DFT results

Q: What does HSE06 hybrid DFT give for ZnHgMg2S4 [I-42m, No. 121]?
A: The theoretical energy band gap is 2.8 eV.

Task: estimate the HSE06 hybrid DFT result for Cd3Nb(H2PO3)8·4H2O [P1, No. 1].
Answer: theoretical energy band gap 2.2 eV

Task: estimate the HSE06 hybrid DFT result for GaCdAgTe3 [I-42d, No. 122].
Answer: theoretical energy band gap 1.2 eV

Q: What does vdW-DF3-opt2 give for CdMgTe2 [P-4m2, No. 115]?
A: The theoretical energy band gap is 1.3 eV.

Q: What does r2SCAN meta-GGA give for Sc2AsSe [I4_1/amd, No. 141]?
A: The theoretical energy band gap is 0.0 eV.

Q: What does r²SCAN+rVV10 give for PtY4S2 [R-3m, No. 166]?
A: The theoretical energy band gap is 0.0 eV.

Task: estimate the HSE06 hybrid DFT result for CrInCaSe4 [Imma, No. 74].
Answer: theoretical energy band gap 1.8 eV

Q: What does HSE06 hybrid DFT give for Tl2SeS [Fmmm, No. 69]?
A: The theoretical energy band gap is 0.7 eV.

Q: What does QSGW give for ScAgSe2 [P-3m1, No. 164]?
A: The theoretical energy band gap is 1.9 eV.

Q: What does HSE06 hybrid DFT give for Al4Gd4O11 [Pm, No. 6]?
A: The theoretical energy band gap is 2.4 eV.

Task: estimate the r2SCAN meta-GGA result for TiBaTeO6 [P-31c, No. 163].
Answer: theoretical energy band gap 3.0 eV

Task: estimate the DD-r²SCANH with spin-orbit coupling result for triclinic MoZnO4.
Answer: theoretical energy band gap 6.5 eV
As measured, MoZnO4 (P-1) has an optical gap of 3.96 eV (roughly, as the cut-off of a 2 mm thickness, at an unstated temperature, by optical transmission, on a single crystal).

Q: What does r2SCAN meta-GGA give for ULi2O4 [Pnma, No. 62]?
A: The theoretical energy band gap is 2.4 eV.

Q: What does r²SCAN+rVV10 give for Cd4CsAs3 [P4/mmm, No. 123]?
A: The theoretical energy band gap is 0.6 eV.

Q: What does r2SCAN meta-GGA give for BaSO3 [P2_1/m, No. 11]?
A: The theoretical energy band gap is 4.8 eV.

Q: What does HSE06+D3 give for Zn5SeS4 [I-4m2, No. 119]?
A: The theoretical energy band gap is 3.1 eV.

Q: What does HSE06 hybrid DFT give for Ga2SrSb2O7 [R32, No. 155]?
A: The theoretical energy band gap is 4.3 eV.

Q: What does HSE06 hybrid DFT give for Sn2Sr3O7 [I4/mmm, No. 139]?
A: The theoretical energy band gap is 3.9 eV.

Q: What does DD-RSH-CAM with spin-orbit coupling give for CdMg3S4 [Cmmm, No. 65]?
A: The theoretical energy band gap is 3.3 eV.

Task: estimate the DFT (PBEsol) result for hcp Cd.
Answer: theoretical energy band gap 0.0 eV
In the lab, Cd (P63/mmc) shows a band gap of 0 eV (a metal, no gap).

Q: What does an optimally tuned hybrid with spin-orbit coupling give for Cu2AgPS4 [Pmn2_1, No. 31]?
A: The theoretical energy band gap is 2.6 eV.

Q: What does r2SCAN meta-GGA give for SmRbO2 [R-3m, No. 166] (remark: 4f levels left out)?
A: The theoretical energy band gap is 3.9 eV.

Q: What does HSE06 hybrid DFT give for scheelite-type NdAsO4 (remark: 4f levels left out)?
A: The theoretical energy band gap is 6.2 eV.

Q: What does an optimally tuned hybrid with spin-orbit coupling give for Ba2Sb2O7 [Imma]?
A: The theoretical energy band gap is 3.7 eV.

Q: What does HSE06 hybrid DFT give for CrPb2O5 [C2/m, No. 12]?
A: The theoretical energy band gap is 2.6 eV.
Experimentally, CrPb2O5 (C2/m) has a band gap of 2.4 eV (film, spectral photoconductivity).

Q: What does HSE06 hybrid DFT give for SnCdRb2Te4 [I-42m, No. 121]?
A: The theoretical energy band gap is 1.6 eV.

Task: estimate the HSE06 hybrid DFT result for Mo3Na2Te3O16 [C2, No. 5].
Answer: theoretical energy band gap 3.7 eV
When it is measured, the band gap is 2.95 eV.

Task: estimate the HSE06 hybrid DFT result for orthorhombic LaFeO3 [Pnma].
Answer: theoretical energy band gap 3.6 eV

Q: What does r2SCAN meta-GGA give for Fe3C [P6322]?
A: The theoretical energy band gap is 0.0 eV.
In experiments on Fe3C (Pnma), the band gap is 0 eV (a metal, no gap).

Task: estimate the r²SCAN+D4 result for Bi3AsTe6 [Cm, No. 8] (remark: without spin-orbit coupling).
Answer: theoretical energy band gap 0.6 eV

Task: estimate the HSE06 hybrid DFT result for Be8MoGe4Si3P16 [I-4, No. 82].
Answer: theoretical energy band gap 1.0 eV

Q: What does r2SCAN meta-GGA give for Sc4CoPt3 [Pmmm]?
A: The theoretical energy band gap is 0.0 eV.